DFT results

compound & symmetry & case & measured & method & remark & result \\
\hline
GeNiTi half-Heusler & - & - & - & LC-ωPBE & - & calculated band gap 5.08 eV \\
Ge5Si & I-4m2 & +0.8% biaxial strain in the (001) plane & - & rSCAN & - & energy relative to the unstrained cell 1.206 meV/atom; mean in-plane stress, positive in tension 1.157 GPa \\
CaInLiS3 & C2/m & - & - & WC & - & mean electron effective mass 0.87 m_e \\
Ir2O8TaV & Immm & +1% biaxial strain in the (001) plane & - & DFT-r2SCAN & without LO-TO splitting & highest zone-center phonon frequency 811 cm-1 \\
orthorhombic P2W & - & -1% biaxial strain in the (001) plane & unstrained P2W (Cmc21): volume 14.64 Å³/atom (diffraction) & PET-OMAD-S (machine-learned potential) & - & volume 14.3 Å³/atom \\
AlGa2P2Sb & Cm & +2% biaxial strain in the (100) plane, other dimensions held & - & GW (G0W0 from HSE06) & - & calculated band gap 1.74 eV \\
AgIn2LiS4 & I-4 & - & - & PET-OMat-S (machine-learned potential) & - & formation energy -0.70 eV/atom \\
Se4SnTi & C2/m & - & - & OFR2 & - & density of states within about 0.2 eV of the Fermi level 0.360 states/eV per atom \\
O8Sr3TaV & R3m & - & - & DFT-HSE06 & - & lowest optical phonon at the zone centre (negative if imaginary) -130.5 cm⁻¹ \\
Al2CaSe2Te2 & Pnc2 & - & - & DFT-r2SCAN & - & lowest optical phonon at the zone centre (negative if imaginary) 30.28 cm⁻¹; mean electronic relative permittivity 6.046; long-wavelength refractive index (mean over directions) 2.459 \\
Ba2IrNZn & P4/mmm & -1% uniaxial strain along [110] & - & DFT-r2SCAN & - & volume 25.3 Å³/atom \\
Al2As3PSr3 & C2 & - & - & r2SCANh & - & calculated smallest direct gap 2.035 eV \\